Calculated properties

Within r2SCAN+rVV10, the (100) surface of NbNi2Al5 [I4/mmm] (9.8 Å film) is found to have an E_vac − E_F of 4.56 eV.
Measurements on CuGeO3 (Pmma) find a band gap of 3.5 eV (orthorhombic chain germanate, optical absorption). Within revPBE0, orthorhombic CuGeO3 [Pmma] (remark: not the ground state) is found to have a calculated largest energy gap near the Fermi level of 4.130 eV, a calculated E_gap (HOMO-LUMO) of 4.130 eV and a maximum local spin moment of 0.754 μB.